DFT results

We ran HSE06+BSE on Mg2GeO4 (P-3m1) and found that its binding energy E_b of the lowest-energy direct exciton is 0.931 eV and its refractive index n at 589 nm with electron-hole interaction is 1.800. Experimentally, Mg2GeO4 (Fd-3m) has a refractive index of 1.769 (powder, at 589 nm, grain immersion in white light).
We ran DFT-r2SCAN on Ti2NbAlC2 (P63mc, No. 186) and found that its formation enthalpy is -0.87 eV per atom.
When Rb2SiGeH6 (Pm) is calculated with PBEsol+D3, the formation enthalpy is -0.17 eV per atom.
When trigonal BaSi2 (P-3m1) is calculated with DFT-r2SCAN, the intrinsic resistivity at 300 K is 32.5 uOhm cm.
When CdGa4P4Se (R3m, No. 160) is calculated with DFT-HSE06, the calculated band gap is 2.15 eV.
We ran DFT-r2SCAN on D022-MgAl3 and found that its D(E) averaged from about 0.2 eV below to about 0.2 eV above E_F is 0.357 states/eV per atom and its mean magnitude of the group velocity on the Fermi surface is 12.81 10⁵ m/s.
When Ag3Si2 (R-3m, No. 166) is calculated with MS-PBEl, the formation enthalpy is 0.27 eV per atom.
We ran DFT-HSE06 on Ba2InSi3 (Cm, No. 8) and found that its D(E) averaged from about 0.2 eV below to about 0.2 eV above E_F is 0.266 states/eV per atom.
When Mo2RhCu (P4/mmm) is calculated with DFT-HSE06, the D(E) averaged from about 0.2 eV below to about 0.2 eV above E_F is 0.673 states/eV per atom and the mean magnitude of the group velocity on the Fermi surface is 5.934 10⁵ m/s.
We ran rev-vdW-DF2 on PtSeSO8 (Cm, No. 8) (+0.8% (010) biaxial strain) and found that its energy difference ΔE with respect to the unstrained lattice is 0.345 meV/atom and its mean in-plane stress (negative in compression) is 0.490 GPa.
We ran MACE-MPA-0 (machine-learned potential) on Al5P3As2 (Cm, No. 8) and found that its frequency of the lowest Γ-point optical mode (negative values denote imaginary frequencies) is 95.04 cm-1.
We ran r2SCAN+rVV10 on W2CrSe4Te2 (P3m1, No. 156) (-3.6% [0001] uniaxial strain) (remark: not the ground state; doubtful; without LO-TO splitting) and found that its maximum zone-center phonon frequency (no LO-TO splitting) is 351 cm-1.